DFT results

Formula	Case	experiment	Theory	Average volume per atom [A^3/atom]
cubic scandium dodecaboride	P = 1.5 GPa	ScB12 (Fm-3m) at ambient pressure: volume = 7.80 Å³/atom (diffraction)	WC	7.6